Simulation summary

PdPtSbBi in P3m1, No. 156 was studied in revTPSS, where its DOS within ~0.2 eV of E_F equals 0.554 states/eV per atom and its ⟨v_F⟩ equals 7.060 10⁵ m/s.
PbSi in F-43m, No. 216 was studied in PBEsol+SOC (remark: doubtful), where its DOS within ~0.2 eV of E_F equals 0.119 states/eV per atom.
Within LAK, CaSrMn2O6 in P4/mmm, No. 123 (remark: not the ground state; doubtful) is found to have a DOS within ~0.2 eV of E_F of 0.129 states/eV per atom and a near-E_F spin polarization of -42.25 %.
Within SCAN, MgOsP2 in R3m, No. 160 is found to have a DOS within ~0.2 eV of E_F of 0.856 states/eV per atom and a ⟨v_F⟩ of 3.335 10⁵ m/s.
Within HSE06@PBE, indium fluoride in Pm-3m, No. 221 (biaxially strained by -2.4% in the (001) plane) is found to have a calculated minimum vertical band gap of 7.028 eV. Measurements on unstrained InF3 (R-3c) find a band gap of 8.2 eV.
Within DFT-PBEsol, SbFeO2F2 in C2/c, No. 15 (biaxially strained by +2% in the (100) plane) is found to have a magnetic moment per atom of 0.00 Bohr magnetons per atom.
ilmenite-type LiNbO3 in R-3 was studied in DFT-PBE, where its a equals 5.242 angstrom, its c equals 14.42 angstrom, its crystal density equals 4.291 g/cm3 and its average distance from each atom to its closest neighbor equals 1.947 angstrom. As measured, it has a = 5.212, c = 14.356 Å (powder, Powder X-ray Rietveld refinement). As measured, LiNbO3 (trigonal, R3c) has a density of 4.64 g/cm³ (X-ray density).
Mo2Ti2Si3Ge in Pm, No. 6 was studied in PET-OMAD-S (machine-learned potential), where its atomic volume equals 14.9 Å3/atom.
NiCuAl2 in P4/mmm, No. 123 was studied in MACE-MPA-0 (machine-learned potential), where its K_0 equals 147 GPa.
zinc blende gallium arsenide in F-43m, No. 216 (shear strain of +4.5% between the [110] and [001] directions) was studied in PBE0@PBE, where its calculated minimum vertical band gap equals 1.488 eV. In the lab, unstrained GaAs (zincblende, F-43m) shows a band gap of 1.42 eV (297 K, earlier measurement quoted from literature).
Ni2WSn in Fm-3m, No. 225 was studied in DFT (LDA), where its DOS within ~0.2 eV of E_F equals 1.122 states/eV per atom and its ⟨v_F⟩ equals 2.716 10⁵ m/s.
TiSnS4 in C2/m, No. 12 was studied in rev-vdW-DF2, where its atomic volume equals 21.1 Å3/atom.
In4P2BiSb in R3m, No. 160 was studied in DFT (r2SCAN), where its atomic volume equals 31.0 Å3/atom.
IrCo2 in Immm, No. 71 (biaxially strained by +4.5% in the (010) plane) was studied in DFT-PBE, where its magnetic moment per atom equals 0.00 Bohr magnetons per atom.
Mg3CdO4 in Pm-3m, No. 221 was studied in BLYP, where its CBM effective mass equals 0.24 m_0.
In2Ga3Al3N8 in Pm (Pm order with 67% unlike pairs) was studied in DFT (r2SCAN), where its crystal density equals 5.451 g/cm3, its average distance from each atom to its closest neighbor equals 1.931 angstrom, its a equals 5.604 angstrom, its unit-cell parameter b equals 3.238 angstrom, its c equals 10.61 angstrom and its ∠(a, c) of the conventional cell equals 90.03 degrees.
Al4Se3S in P3m1 was studied in PBE+D3(BJ), where its wavenumber of the lowest-lying optical phonon at the Brillouin zone centre (negative if imaginary) equals 22.99 1/cm.
Within DFT-PBE, TaW3Si8 in C2/m, No. 12 (under uniaxial strain of +2% in the [100] direction) is found to have a DOS within ~0.4 eV of E_F of 0.222 states/eV per atom, a strain energy per atom of 7.375 meV per atom and an applied uniaxial stress (σ > 0 for tension) of 8.389 GPa.
An isolated sheet of antimony trisulfide (both in-plane lattice constants changed by +2.4%) was studied in DFT-PBE, where its valence band maximum below the vacuum level equals 5.78 eV.
Within optB86b-vdW, RuCoPdSi6 in P3m1, No. 156 is found to have a calculated energy gap of 0.00 eV.
An isolated sheet of Ti2SSe3 (+1.5% in-plane uniaxial strain perpendicular to the shortest lattice vector) was studied in DFT-PBE, where its vacuum work function equals 5.32 eV.
GaTiO3 in Pm-3m was studied in DFT (r2SCAN), where its ΔH_f equals -2.04 eV per atom.
TaNb2PO10 in Pm, No. 6 was studied in DFT (r2SCAN), where its avg. NN distance at the P site (5 neighbors) equals 1.634 angstrom.
Within DFT-PBEsol, pyrochlore Lu2Zr2O7 in Fd-3m, No. 227 is found to have an isotropic shear modulus μ (Hill approximation) of 92.00 GPa, a VRH-averaged elastic modulus E of 235.6 GPa, an elastic stiffness coefficient c11 of 321.5 GPa, an elastic stiffness coefficient c12 of 107.1 GPa and an elastic stiffness coefficient c44 of 83.08 GPa.